DFT results

r²SCAN+rVV10 predicts that PrC12Br2 (Immm, No. 71) has a density of 3.50 g/cc, an E_hull (compound itself excluded from the hull) of 75 meV atom⁻¹ and a DOS(EF) of 0.15 per eV per atom. HSE06 hybrid DFT predicts that ordered La2Te1.5S1.5 (Pmc21, No. 26) has a calculated energy gap of 0.74 eV. r2SCAN meta-GGA predicts that PaTa (P4/nmm) has a modulus of rigidity of 36 GPa and a Young's modulus of elasticity of 100 GPa. r2SCAN meta-GGA gives the Sc5Pd4Pt5ZnSn4(11-20) surface (P3m1, No. 156) an E_vac − EF of 4.34 eV. r2SCAN meta-GGA predicts that the FeCoP(112) surface (Pnma, No. 62) has an E_vac − EF of 4.61 eV. r²SCAN+rVV10 predicts that Cu2ZnSiS4 (I-42m, No. 121) has a density of 4.10 g/cc, an E_hull (compound itself excluded from the hull) of 11 meV atom⁻¹ and a cohesive energy of 4.04 eV per atom. As measured, Cu2ZnSiS4 (α, orthorhombic) has a density of 3.94 g/cm³ (experimental density). r²SCANh predicts that Tl2TiO3 (Cmcm, No. 63) has an average volume per atom of 16.9 Å3/atom. r2SCAN meta-GGA gives V4HgC2 (P-3m1, No. 164) a density of 8.34 g/cc, an E_hull (compound itself excluded from the hull) of 70 meV atom⁻¹, a cohesive energy of 5.33 eV per atom and a DOS(EF) of 0.59 per eV per atom. HSE06 hybrid DFT gives Y2MgBe2Si2O10 (P21/c, No. 14) a calculated energy gap of 5.77 eV. the study of doping limits (r²SCAN+rVV10, against HSE06's band edges) gives ScGeTe3 (R-3) a p-type dopability limit above the valence band edge of 0.05 eV and an upper limit of the Fermi level under n-type doping, measured down from the CBM of -0.13 eV. r2SCAN meta-GGA gives Co18Au20Ge3 (I4/mmm) a density of 14.49 g/cc, an E_hull (compound itself excluded from the hull) of 36 meV atom⁻¹, a cohesive energy of 4.01 eV per atom and a DOS(EF) of 0.51 per eV per atom. r2SCAN meta-GGA predicts that Ti3VO6 (R3, No. 146) has an average volume per atom of 10.3 Å3/atom. r²SCAN+rVV10 gives the 1T-MoS2(0001) surface an E_vac − EF of 5.32 eV. Experiment gives MoS2 (P63/mmc) a work function of 3.9 eV (UPS). r²SCAN+U gives perovskite Mn2CrSbO6 a K0 of 194 GPa. r2SCAN meta-GGA gives Ir2Cu3 (P4/nmm, No. 129) an E_f of 0.04 eV per atom. DFT (PBEsol) predicts that Ti2ZnAl (P4/mmm, No. 123) has an E_f of -0.31 eV per atom. r²SCANh gives Zn15SnS16 (P3m1, No. 156) an E_f of -0.93 eV per atom. r2SCAN meta-GGA predicts that Sc4Zr7Pb2B20 (P-6m2, No. 187) has an E_f of -0.93 eV per atom. RPBE predicts that the antiperovskite Ni3GaN(100) surface has a RPBE ΔE_ads(*O) of 0.25 eV, a DFT-RPBE CO adsorption energy of -1.31 eV and a RPBE adsorption energy of O relative to that of CO of 1.56 eV. r²SCAN+rVV10 predicts that ordered GeSe0.75S0.25 (Pm, No. 6) has a K0 of 29 GPa. r2SCAN meta-GGA predicts that Zr4Cu4In3Sn (P-43m, No. 215) has an E_f of -0.35 eV per atom. r2SCAN meta-GGA gives RbScF4 (Cmcm, No. 63) a magnetization M of 0.00 μ_B/atom. r²SCAN+rVV10 gives AgAuF4 (Cmc21, No. 36) an average volume per atom of 14.8 Å3/atom. Measurements on AgAuF4 (I4/mcm) find a volume of 15.12 Å³/atom (diffraction). r²SCAN+U predicts that MgNiO2 (C2/m, No. 12) has a K0 of 188 GPa.